Computed values

[r2SCAN] TaMoCo5Rh (#123): average volume per atom = 11.9 Å3/atom
[PBEsol] L21 ZrCo2Sn: average volume per atom = 14.9 Å3/atom [experiment: volume 15.13 Å³/atom (diffraction)]